{"formula": "ZnPbPAs", "sg": "P3m1", "xc": "PBEsol", "formation energy [eV/atom]": 0.06}
{"formula": "Ga2AlN3", "sg": "P3m1", "case": "(0001) plane strained biaxially by +0.75%", "xc": "PBEsol", "hole mass (harmonic mean over directions) [m_e]": 0.613, "energy relative to the unstrained cell [meV/atom]": 1.613, "mean in-plane stress, positive in tension [GPa]": 3.204}
{"formula": "WMoN2", "sg": "P3m1", "xc": "PET-OMat-S (machine-learned potential)", "lowest optical phonon at the zone centre (negative if imaginary) [cm⁻¹]": 85.37}
{"formula": "Mg4CI4", "sg": "I4/mmm", "xc": "PBE", "remark": "doubtful: it includes the strain energy of another functional's geometry", "formation energy [eV/atom]": -0.31}
{"formula": "ScNbN2I2", "sg": "P-6m2", "xc": "PBEsol", "formation energy [eV/atom]": -0.62}
{"formula": "perovskite barium metastannate", "case": "+1% axial strain in the [001] direction", "xc": "LDA", "calculated smallest direct gap [eV]": 1.078, "measured": "unstrained BaSnO3 (cubic perovskite, Pm-3m): smallest direct gap = 3.1 eV (single crystal, optical transmission)"}
{"formula": "SrTiNi2Sb2", "sg": "R3m", "xc": "PBEsol", "density of states within about 0.2 eV of the Fermi level [states/eV per atom]": 0.286}
{"formula": "GdNi3B", "sg": "Pm-3m", "xc": "MACE-MPA-0 (machine-learned potential)", "volume [Å³/atom]": 13.2}
{"formula": "MoTe2", "case": "sheet, -0.8% uniaxial strain in its plane, at right angles to a shortest lattice vector", "xc": "CHGNet 0.3.0+D3(BJ) (machine-learned potential)", "remark": "without LO-TO splitting", "highest zone-center phonon [cm-1]": 252}
{"formula": "Ba10InAl10Bi", "sg": "Pmm2", "xc": "PBE", "calculated band gap [eV]": 0.00}
{"formula": "MgZnO2", "sg": "Cm", "case": "(001) plane strained biaxially by -3%, remaining dimensions unchanged", "xc": "PBEsol", "remark": "doubtful", "hole mass (harmonic mean over directions) [m_e]": 0.956}
{"formula": "HgZnSSe", "sg": "P3m1", "xc": "Stillinger-Weber (force field)", "volume [Å³/atom]": 24.0}